DFT results

orthorhombic lead(II) oxide (PbO) (Ibam, orthorhombic) by r2SCAN+rVV10 → theoretical bandgap 2.29 eV; vs observed: PbO (phase not stated): band gap = 2.0 eV
rhombohedral ScTlO<sub>3</sub> (R-3, rhombohedral) by hybrid DFT (HSE06) → theoretical bandgap 3.15 eV
orthorhombic Ti<sub>2</sub>PbO<sub>5</sub> (Pmmn, orthorhombic) by r2SCANh → theoretical bandgap 3.59 eV
cesium praseodymium silver sulfide (Cs17Pr18AgS36) (P3m1) by HSEsol (remark: 4f levels left out) → theoretical bandgap 2.85 eV
Ba5As3 (P63/mcm) by hybrid DFT (HSE06) → theoretical bandgap 0.34 eV
rhombohedral TaCuF<sub>6</sub> (R-3, rhombohedral) by DFT (r2SCAN) → theoretical bandgap 1.31 eV
hexagonal AgCs<sub>5</sub>P<sub>2</sub> (P6<sub>3</sub>/mmc, hexagonal) by hybrid DFT (HSE06) → theoretical bandgap 0.88 eV
Ca4Ru6O19 (I23) by hybrid DFT (HSE06) → theoretical bandgap 1.82 eV
B2 PtAl (Pm-3m) by DFT (r2SCAN) → theoretical bandgap 0.00 eV; vs observed: PtAl (cubic chiral B20 (FeSi type), P213): band gap = 0 eV (metallic, no gap)
orthorhombic CdMg<sub>2</sub>SeS<sub>2</sub> (Cmc2<sub>1</sub>, orthorhombic) by HSEsol → theoretical bandgap 3.34 eV
monoclinic SiSeS (P2<sub>1</sub>/c, monoclinic) by hybrid DFT (HSE06) → theoretical bandgap 3.56 eV
λ-Ta2O5 (Pbam) by hybrid DFT (HSE06) → theoretical bandgap 3.77 eV; vs observed: Ta2O5 (phase not stated): band gap = 3.9 eV
orthorhombic AlGa<sub>2</sub>RbF<sub>8</sub> (Cmme, orthorhombic) by r2SCAN+rVV10 → theoretical bandgap 4.62 eV
rhombohedral La<sub>2</sub>Ba<sub>2</sub>As<sub>3</sub> (R-3m, rhombohedral) by r2SCAN+rVV10 → theoretical bandgap 0.00 eV
Ni8OSe15 (P1) by hybrid DFT (HSE06) → theoretical bandgap 1.18 eV
Ca2HfO4 (Pbca) by hybrid DFT (HSE06) → theoretical bandgap 6.08 eV
orthorhombic Na<sub>2</sub>SbOF<sub>5</sub> (Pca2<sub>1</sub>, orthorhombic) by r2SCAN+rVV10 → theoretical bandgap 3.31 eV
LaWN3 (Pna21) by hybrid DFT (HSE06) → theoretical bandgap 1.51 eV; vs observed: LaWN3 (R3c): band gap = 1.2 eV (powder)
cadmium silicon phosphide chalcopyrite by hybrid DFT (HSE06) → theoretical bandgap 2.02 eV; vs observed: band gap = 2.2 eV (chalcopyrite, 298 K)
orthorhombic ZrCuKS<sub>3</sub> (Cmcm, orthorhombic) by hybrid DFT (HSE06) → theoretical bandgap 1.47 eV; vs observed: optical gap = 1.4 eV (at an unstated temperature, by diffuse reflectance, on a powder)
monoclinic Pd<sub>4</sub>LaRa<sub>3</sub> (P2<sub>1</sub>/m, monoclinic) by DFT (r2SCAN) → theoretical bandgap 0.00 eV
monoclinic SnAg<sub>2</sub>F<sub>8</sub> (C2/m, monoclinic) by DFT (r2SCAN) → theoretical bandgap 0.81 eV
TiSi5O12 (C2) by hybrid DFT (HSE06) → theoretical bandgap 6.36 eV
LaY3O6 (R3) by hybrid DFT (HSE06) → theoretical bandgap 5.73 eV
monoclinic lutetium pyrosilicate (Lu<sub>2</sub>Si<sub>2</sub>O<sub>7</sub>) (P2<sub>1</sub>/c, monoclinic) by DFT (r2SCAN) → theoretical bandgap 5.49 eV; vs observed: Lu2Si2O7 (C2/m): optical gap = 7.15 eV (10 K, exciton peak in synchrotron VUV luminescence excitation)
trigonal CdCa<sub>16</sub>Ba<sub>7</sub>Br<sub>48</sub> (P31m, trigonal) by r2SCAN0 → theoretical bandgap 5.48 eV
monoclinic Ga<sub>3</sub>Cd<sub>4</sub>Cu<sub>2</sub>LiS<sub>10</sub> (C2, monoclinic) by DFT (r2SCAN) → theoretical bandgap 1.28 eV
Ga3Te2S (C2/m) by hybrid DFT (HSE06) → theoretical bandgap 1.63 eV
orthorhombic Rb<sub>2</sub>GeO<sub>3</sub> (Cmc2<sub>1</sub>, orthorhombic), non-spin-polarized by hybrid DFT (HSE06) → theoretical bandgap 4.60 eV
ZrTcN3 (Cmcm) by DFT (r2SCAN) → theoretical bandgap 0.00 eV
orthorhombic copper strontium tin selenide (SrCu<sub>2</sub>SnSe<sub>4</sub>) (Ama2, orthorhombic) by HSEsol → theoretical bandgap 1.53 eV
Mg2Ga4O2S5Cl2 (P-3m1) by hybrid DFT (HSE06) → theoretical bandgap 1.69 eV